1. B1 CaSe, at 6 GPa: GW (G₀W₀@PBE) computed VBM–CBM gap 3.20 eV; vs experiment: CaSe (NaCl type, Fm-3m) at ambient pressure: band gap = 3.85 eV (single crystal, 2 K, indirect, X conduction band to Gamma valence band)
2. Ru2GeHf (space group P4/mmm): MACE-MPA-0 (machine-learned potential) c44 90.09 GPa, Hill-averaged Poisson ratio 0.308, longitudinal sound velocity vl (polycrystalline) 5.361 km s⁻¹, polycrystalline transverse sound velocity 2.825 km s⁻¹, Debye temperature from elastic constants 378.9 K
3. NbMoCN (space group P3m1): DFT-r2SCAN near-Fermi-level density of states (DOS, window half-width ≈ 0.2 eV) 0.155 states/eV per atom, mean carrier speed at the Fermi energy 3.723 10⁵ m/s
4. xenotime YPO4 (space group I4_1/amd, no. 141): HSE06@PBE computed VBM–CBM gap 8.09 eV; vs experiment: optical gap = 8.55 eV (powder, 7 K, exciton peak in VUV luminescence excitation spectrum)
5. rock-salt BaS: MACE-MPA-0+D3(BJ) (machine-learned potential) K0 46 GPa; vs experiment: bulk modulus = 55.6 GPa
6. fcc K: PET-MAD-S 1.6 (machine-learned potential) energy relative to bcc -0.22 meV per atom
7. B2NAs (space group P-4m2, no. 115), +1.5% uniaxial strain along [110]: GFN1-xTB (tight binding) strain energy per atom 2.209 meV per atom, σ_uniaxial (tensile > 0) 4.955 GPa
8. ZrOs (space group Pm-3m): DFT-r2SCAN near-Fermi-level density of states (DOS, window half-width ≈ 0.2 eV) 0.171 states/eV per atom, mean carrier speed at the Fermi energy 9.696 10⁵ m/s, orientationally averaged unscreened plasma frequency 4.790 eV, direction-averaged ρλ 20.10 10⁻¹⁶ Ω m²
9. La-In compound LaIn3 (space group Pm-3m, no. 221): PET-OMAD-S (machine-learned potential) enthalpy of formation -0.47 eV per atom; vs experiment: formation enthalpy = -49.94 kcal/mol (AuCu3 type, 298 K, DTA)
10. hexagonal NbB2, +1% uniaxial strain along [0001]: rev-vdW-DF2 cell volume per atom 9.3 Å³/atom
11. KZnP (space group P63/mmc): DFT (LDA) cell volume per atom 22.5 Å³/atom; vs experiment: volume = 24.48 Å³/atom (diffraction)
12. delafossite ScCuO2 (space group R-3m, no. 166), +2% biaxial strain in the (10-10) plane: PET-MAD-S 1.6 (machine-learned potential) Tr(κL)/3 at 300 K 21.20 W m⁻¹ K⁻¹, lattice contribution to the thermal conductivity normal to the c axis at 300 K 16.11 W m⁻¹ K⁻¹, κph ∥ c at 300 K 31.38 W m⁻¹ K⁻¹, average lattice thermal conductivity of the isotopically pure crystal at 300 K 21.59 W m⁻¹ K⁻¹
13. rock-salt CaS (space group Fm-3m), at 1 GPa: DFT (LDA) electron effective mass 0.36 m0
14. 2H-SiC (space group P6_3mc, no. 186), +3% biaxial strain in the (0001) plane: DFT-PBEsol G_Hill 173.5 GPa, Young's modulus (Voigt–Reuss–Hill average) 393.1 GPa, c11 422.8 GPa, c12 61.11 GPa, c13 37.90 GPa; vs experiment: SiC (6H, P63mc): Young's modulus = 454.54 GPa (298 K, isotropic aggregate average from single-crystal elastic constants); unstrained SiC (α, P63mc): shear modulus = 165 GPa
15. MAX-phase Ti2AlN, +1.2% biaxial strain in the (0001) plane: WC near-Fermi-level density of states (DOS, window half-width ≈ 0.2 eV) 0.468 states/eV per atom, strain energy per atom 3.504 meV per atom, mean in-plane stress (negative in compression) 3.912 GPa
16. nickeline (NiAs) (space group P63/mmc): DFT-PBEsol (remark: without LO-TO splitting) ω_max(Γ) 297 cm⁻¹
17. wurtzite MgSe (space group P63mc): DFT-PBEsol cell volume per atom 26.2 Å³/atom
18. NbSiAs (space group P4/nmm, no. 129), -1.2% biaxial strain in the (001) plane: DFT-PBE cell volume per atom 16.1 Å³/atom; vs experiment: unstrained NbSiAs (P4/nmm): volume = 16.04 Å³/atom (diffraction)
19. tungsten palladium boride (W2PdB2) (space group Immm, no. 71): DFT (LDA) near-Fermi-level density of states (DOS, window half-width ≈ 0.2 eV) 0.317 states/eV per atom
20. ordered Zr0.5Hf0.5N (space group R-3m, no. 166), on the lattice of ZrTiN2: DFT-PBEsol near-Fermi-level density of states (DOS, window half-width ≈ 0.2 eV) 0.280 states/eV per atom, mean carrier speed at the Fermi energy 9.651 10⁵ m/s, G_Hill 206.1 GPa, Young's modulus (Voigt–Reuss–Hill average) 528.6 GPa, c11 665.0 GPa, c12 233.7 GPa
21. Ga (space group Cmce): DFT-PBEsol near-Fermi-level density of states (DOS, window half-width ≈ 0.2 eV) 0.219 states/eV per atom, mean carrier speed at the Fermi energy 7.929 10⁵ m/s, orientationally averaged unscreened plasma frequency 6.302 eV, direction-averaged ρλ 15.21 10⁻¹⁶ Ω m²
22. La-Al-Ga compound LaAl2Ga2 (space group P-3m1, no. 164): DFT-r2SCAN enthalpy of formation -0.41 eV per atom
23. B20 PtAl, at 7.5 GPa: PET-OMAD-S (machine-learned potential) G_Hill 82.57 GPa, Young's modulus (Voigt–Reuss–Hill average) 220.3 GPa, c11 342.0 GPa, c12 160.5 GPa, c44 77.51 GPa, Hill-averaged Poisson ratio 0.334
24. cadmoselite (CdSe): DFT-PBEsol K0 52 GPa; vs experiment: bulk modulus = 53 GPa